Computed values

When Ti$_6$Ge$_2$Si [P$\bar{6}$2m] is calculated with LDA, the calculated electronic band gap is 0.00 eV.
When K$_2$TiBr$_4$I$_2$ [C2/m] (under an applied pressure of 6 GPa) is calculated with r2SCAN, the cell volume per atom is 27.8 Å^3/atom.
We ran PBEsol on Mn$_5$B$_2$Ga [I4/mcm] and found that its formation energy from the elements is -0.28 eV per atom.
We ran PET-OMAD-S+D3(BJ) (machine-learned potential) on Li$_2$SnS$_2$Se [Cmc2$_1$] (remark: without LO-TO splitting) and found that its highest-frequency Γ mode without LO–TO splitting is 424 cm-1.
We ran HSE06 on Na$_2$CuCl$_3$ [I4/mmm] and found that its calculated electronic band gap is 3.11 eV.
When zirconium(IV) selenide [R$\bar{3}$m] is calculated with HSE06+D3(BJ), the calculated electronic band gap is 0.96 eV. When ZrSe2 (P-3m1) is measured, the optical gap is 1.2 eV (nominal composition, actually Se-deficient, optical measurements).
We ran optB88-vdW on beta-stannous sulfide ((010)-plane biaxial strain: -2%) and found that its cell volume per atom is 24.9 Å^3/atom. Measurements on unstrained SnS (Pnma) find a volume of 24.31 Å³/atom (diffraction).
When URh2Si2 [Fmmm, no. 69] is calculated with PBEsol+SOC, the mean density of states in a window of roughly ±0.4 eV centred on E$_F$ is 1.300 states/eV per atom, the largest on-site spin moment is 1.297 μ_B and the maximum absolute local orbital moment is 1.991 μ_B. Experimentally, URh2Si2 (ThCr2Si2 type, I4/mmm) has an ordered moment of 1.95 μB (for U).
When MoWSe$_6$ [P4mm] is calculated with WC (remark: doubtful), the mean density of states in a window of roughly ±0.2 eV centred on E$_F$ is 0.314 states/eV per atom.
We ran GW (G0W0 from r²SCAN) on Na$_2$H$_4$InO$_4$I [P4/nmm] and found that its calculated electronic band gap is 5.73 eV.
When YGaCl$_6$ [Fm$\bar{3}$m] is calculated with revPBE0, the calculated electronic band gap is 4.40 eV.
We ran PBEsol on Hf$_2$GaN [P6$_3$/mmc] and found that its formation energy from the elements is -1.23 eV per atom.
When AgGaSTe [Ima2] (at 4.5 GPa) is calculated with LAK, the cell volume per atom is 23.6 Å^3/atom.
When Y3NbO7 [Cmcm] is calculated with PBE0, the calculated minimum direct band gap is 5.325 eV.
When C$_{10}$H$_6$O$_6$ [C2/c] (under an applied pressure of 1 GPa) is calculated with HISS, the calculated electronic band gap is 3.44 eV.
We ran N12 on NaIn$_3$P$_2$Te$_2$ [P$\bar{4}$m2] and found that its lowest Γ-point phonon frequency excluding acoustic modes (imaginary reported as negative) is 40.74 cm-1.
When Li$_2$CaMgBr$_6$ [R3] (with the lattice vectors of Li$_2$CaMgCl$_6$) is calculated with SevenNet-l3i5 (machine-learned potential), the incompressibility is 55 GPa.
We ran MACE-MPA-0 (machine-learned potential) on Ti$_2$MnIr$_2$PdAl$_2$ [P$\bar{4}$m2] and found that its lowest Γ-point phonon frequency excluding acoustic modes (imaginary reported as negative) is 91.77 cm-1.
When tantalum disulphide [P$\bar{6}$m2] is calculated with rev-vdW-DF2, the cell volume per atom is 19.3 Å^3/atom. When TaS2 (Fmm2) is measured, the volume is 35.06 Å³/atom (diffraction).
When Zr2NbWN4 [C2/m, no. 12] is calculated with PBEsol, the cell volume per atom is 10.9 Å^3/atom.
We ran r2SCAN on V$_3$FeN [Cmcm] and found that its cell volume per atom is 10.9 Å^3/atom.
We ran PBEsol on SnGe2Si13 [P-42m] and found that its incompressibility is 86 GPa.
We ran PET-MAD-S 1.6 (machine-learned potential) on Ag$_3$NO$_3$Se [R3c] (+1% [1$\bar{1}$00] uniaxial strain) and found that its strain-induced change in total energy is 0.053 meV atom⁻¹ and its σ$_{uniaxial}$ (tensile > 0) is 0.146 GPa.
We ran r2SCAN on magnesium diarsenate [P$\bar{1}$] and found that its median energy of optical excitations is 11.05 eV.